First-principles data

CaZn(CO3)2 (space group P-4n2) was studied in PBEsol ΔSCF, scaled to measurement, where its estimated energy of Ce³⁺'s lowest 4f-5d absorption equals 3.26 eV.

Within r2SCAN+U ΔSCF, scaled to measurement, Sr3AlO4F (space group I4/mcm) is found to have an estimated energy of Ce³⁺'s lowest 4f-5d absorption of 3.33 eV.

CaY2ScAl3HfO12 (space group Ibca) was studied in PBEsol ΔSCF, scaled to measurement, where its estimated energy of Ce³⁺'s lowest 4f-5d absorption equals 2.91 eV.

Within r2SCAN+U ΔSCF, scaled to measurement, CaY3Si8CN13 (space group P3) is found to have an estimated energy of Ce³⁺'s lowest 4f-5d absorption of 2.28 eV.

monticellite (calcium magnesium orthosilicate) (space group Pnma) was studied in r2SCAN+U ΔSCF, scaled to measurement, where its estimated energy of Ce³⁺'s lowest 4f-5d absorption equals 3.40 eV.

Within r2SCAN+U ΔSCF, scaled to measurement, CaLaAlGeN4 (space group P2_1) is found to have an estimated energy of Ce³⁺'s lowest 4f-5d absorption of 2.44 eV.

Li3SrAlO4 (space group P-1) was studied in PBEsol ΔSCF, scaled to measurement, where its estimated energy of Ce³⁺'s lowest 4f-5d absorption equals 2.84 eV.

Within r2SCAN+U ΔSCF, scaled to measurement, BaLuHO2 (space group P3221) is found to have an estimated energy of Ce³⁺'s lowest 4f-5d absorption of 2.36 eV.